Ra3Cd2O3S2 in R3m by HSE06 => calculated band gap 2.6 eV
orthorhombic NaScCl3 in Fddd by r2SCAN => calculated band gap 0.1 eV
B5SeS4 in C2/m by DD-r2SCANH with spin-orbit coupling => calculated band gap 3.6 eV
tetragonal CdSb2 in I4122 by HSE06 => calculated band gap 0.4 eV
monoclinic LiBi2AuSe4 in C2/c by HSE06 => calculated band gap 1.5 eV
monoclinic Na2La2O2Br5 in C2/m by HSE06 => calculated band gap 3.6 eV
tetragonal UON in P4/nmm by HSE06 => calculated band gap 1.2 eV
CsSnI3 in R-3c by HSE06 => calculated band gap 0.8 eV
CsZn2(BO3)F2 in R32 by r2SCAN => calculated band gap 4.1 eV
2H-AuAlO2 by r2SCAN+rVV10 => calculated band gap 1.0 eV
monoclinic WTeSe in Pm, start: r²SCAN by GW (G0W0 from r2SCAN) => calculated band gap 1.3 eV
chalcopyrite CuBS2 by an optimally tuned hybrid with spin-orbit coupling => calculated band gap 3.0 eV [observed: optical gap = 3.61 eV (at an unstated temperature, by diffuse reflectance, on a powder)]
NbPtIn in F-43m by r2SCAN => calculated band gap 0.7 eV
orthorhombic CrTiF7 in Imma by r2SCAN+U => calculated band gap 3.4 eV
(P3N3Br2Cl4)(Br2) in Cm by r2SCAN+D4 => calculated band gap 2.8 eV
rhombohedral thallium(I) telluride in R-3m by HSE06 => calculated band gap 0.0 eV
tetragonal yttrium oxyiodide in P4/nmm by G0W0 with spin-orbit coupling => calculated band gap 5.2 eV
rhombohedral Tl7O2F3 in R3m by HSE06+D3 => calculated band gap 0.1 eV
rhombohedral lead hafnate in R3c by an optimally tuned hybrid with spin-orbit coupling => calculated band gap 4.1 eV [observed: PbHfO3 (perovskite, Pbam): band gap = 3.4 eV (optical measurement)]
tetragonal ordered In0.5Al0.5Te in I4/mcm by r2SCAN+rVV10 => calculated band gap 0.1 eV
tetragonal BaSrHf2N4 in P4mm by HSE06 => calculated band gap 2.4 eV
cubic KFe3Nb4O12 in Im-3 by r2SCAN+U => calculated band gap 0.0 eV
tetragonal LiMgAs in P4/nmm by HSE06 => calculated band gap 2.0 eV
cubic Ru2ZrGe in Fm-3m by r2SCAN => calculated band gap 0.1 eV